formula	space group	case	experimental value	functional	remark	result
antiperovskite Er₃InC	-	-	-	DFT (r2SCAN)	-	volume 23 Å³ per atom
Sr4Ti3VN8	P4mm	-	-	DFT (r2SCAN)	-	net magnetic moment 0.0 μB per atom
LaMoN3	Pna21	-	-	DFT (r2SCAN)	-	bulk modulus 100 GPa
MgZn₃O₄	Pm-3m, #221	-	Mg0.25Zn0.75O (alloy, wurtzite, P63mc): band gap 3.8 eV (film, 300 K, optical absorption)	hybrid DFT (HSE06)	-	calculated band gap 3.0 eV
TiTa2O7	P21/c	no spin	-	r²SCAN+rVV10	-	formation energy -3.2 eV per atom
Na₃MoO₄F	Pnma, #62	-	-	r²SCAN+rVV10	-	net magnetic moment 0.0 μB per atom
MgPd₅P₄	Pnnm, #58	-	-	r²SCAN+rVV10	-	density 7.24 g/cm³; energy above competing phases 113 meV/atom; cohesive energy 4.29 eV/atom; states at Fermi level 0.27 per eV per atom
LaAg₅In₂	Pnma, #62	-	-	DFT (r2SCAN)	-	volume 22 Å³ per atom
DyAl₂PBr₆	P3, #143	-	-	r²SCAN+rVV10	4f levels left out	calculated least direct gap 0.23 eV
NiCoIr2O6	Pmmm	-	-	r²SCAN+U	-	density 9.46 g/cm³; states at Fermi level 0.266 per eV per atom
Mn2PtAl	Pmn21	-	-	DFT (r2SCAN)	-	net magnetic moment 0.1 μB per atom
CaNi4Ga2	P42/mnm	(301) surface, no spin	-	DFT (r2SCAN)	-	work function 3.7 eV
zinc telluride	Im-3, #204	-	ZnTe (F-43m): volume 28.22 Å³/atom (diffraction)	r²SCAN+rVV10	-	volume 77 Å³ per atom
LiBe₂AlO₄	R3m, #160	-	-	DFT (r2SCAN)	-	formation energy -3.0 eV per atom
lithium iron nitride	Ibam, #72	-	-	DFT (LDA)	-	largest atomic moment 1.73 μB; magnetisation 0.00 T; lead of parallel spins over the best other order -92 meV per magnetic atom
SrY₃HfN₅	P4/nmm, #129	-	-	DFT (r2SCAN)	-	formation energy -1.7 eV per atom
TlAgSn₂Te₂	P3m1, #156	-	-	HSE06 with spin-orbit coupling	-	calculated band gap 0.2 eV
Cu₃ScO₃	P2/c, #13	spin-paired calculation	-	DFT (r2SCAN)	-	density 5.44 g/cm³; cohesive energy 5.10 eV/atom
Ta5Re2Os8Al5	P4/mmm	(001) surface	-	DFT (r2SCAN)	-	surface energy 2.8 J/m²
CuCd₃O₄	Pm, #6	-	-	r²SCAN+U	-	formation energy -1.1 eV per atom
CrTc₂O₂F₇(100) surface	C2, #5	-	-	r²SCAN+U	may be polar	surface energy 1.1 J/m²
Y5B	Pmmn	-	-	DFT (r2SCAN)	-	volume 28 Å³ per atom
MoPdAg2	P-1	-	-	DFT (r2SCAN)	-	volume 16 Å³ per atom
Ti₅MoAl₂	Amm2, #38	-	-	DFT (r2SCAN)	-	volume 16 Å³ per atom
NbVAsP(101) surface	P2₁/m, #11	-	-	DFT (r2SCAN)	-	surface energy 1.4 J/m²
Ti₄Co₆Rh₂In₃Ge	R-3m, #166	-	-	DFT (r2SCAN)	-	formation energy -0.3 eV per atom
Cr₂Mo₂N₃	P-3m1, #164	-	-	DFT (r2SCAN)	-	shear modulus 134.8 GPa; Young's modulus 350 GPa
TiSeF₈	P2₁/c, #14	-	-	DFT (r2SCAN)	-	formation energy -2.7 eV per atom
BaMnCrO₆	Pmc2₁, #26	-	-	r²SCAN+U	-	density 4.23 g/cm³; energy above competing phases 43 meV/atom
Ba₃MgMn₆Cu₂As₆Te₂	Imm2, #44	-	-	HSEsol	-	largest atomic moment 4.18 μB; magnetisation 0.00 T
Co₂TiIn	P4/mmm, #123	-	-	DFT (r2SCAN)	-	bulk modulus 138 GPa
Sr₂Mo₂O₅	C2/m, #12	-	-	DFT (r2SCAN)	-	formation energy -2.5 eV per atom